Simulation summary

| crystal | space group | system | functional | result | measured |
|---|---|---|---|---|---|
| Ga3ScO6 | Cm | (001) plane strained biaxially by -1.2% | PBEsol | largest Ga–ligand distance in the first coordination shell 2.084 Å; ε_zz (z normal to the (001) plane) 0.824 % | - |
| TiTa2Si6 | C222 | - | PBE | average DOS within approximately ±0.2 eV of the Fermi level 0.243 states/eV per atom | - |
| Ti2SiGe | C2/m | - | r2SCAN+rVV10 | average DOS within approximately ±0.2 eV of the Fermi level 0.484 states/eV per atom | - |
| Li2TaNbO6 | C2 | - | PBE | V/N 12.5 A^3/atom | - |
| KIrMnAs2 | I-4m2 | - | PET-OMat-S (machine-learned potential) | elastic tensor component C44 18.45 GPa | - |
| Al4ZrC4 | P-3m1 | +1% [1-100] uniaxial strain | PET-MAD-S 1.6 (machine-learned potential) | strain energy E_s 1.097 meV/atom; stress along the uniaxial loading direction (positive for tension) 2.987 GPa | - |
| GaAlSb2 | C2/m | (001) plane strained biaxially by -2% | r2SCAN | V/N 22.8 A^3/atom | - |
| anhydrite (CaSO4) | Cmcm | - | r2SCAN | a-axis length 6.998 Å; b-axis length 6.209 Å; c-axis length 7.009 Å; ρ_calc 2.969 g cm⁻³; mean NN distance 1.621 Å; minimum first-shell distance around S 1.475 Å | a = 6.993, b = 6.242, c = 7.001 Å (diffraction, on the paper's own axes), density 3 g/cm³ (298 K) |
| NbMo2CrN4 | P2/m | +1.5% [100] uniaxial strain | PBEsol | V/N 9.6 A^3/atom | - |
| Ni4BC | I422 | - | WC | average DOS within approximately ±0.2 eV of the Fermi level 0.543 states/eV per atom | - |
| SnGe7 | P3m1 | - | PBEsol | V/N 24.3 A^3/atom | - |
| Sc2AlN3 | I-4m2 | - | PBEsol | bulk modulus B_0 162 GPa | - |
| CdSO4 | I-4 | - | HSE06@PBE | calculated bandgap energy 5.47 eV | - |
| AgScF4 | P4/mmm | - | PET-OMat-S (machine-learned potential) | V/N 17.8 A^3/atom | - |
| famatinite Cu3SbS4 | I-42m | +2% biaxial strain in the (001) plane | LDA | average DOS within approximately ±0.2 eV of the Fermi level 0.231 states/eV per atom | - |
| EuSrTi2O6 | I-42m | (100) plane strained biaxially by +2% | PBEsol | net spin moment 0.68 Bohr magnetons per atom | - |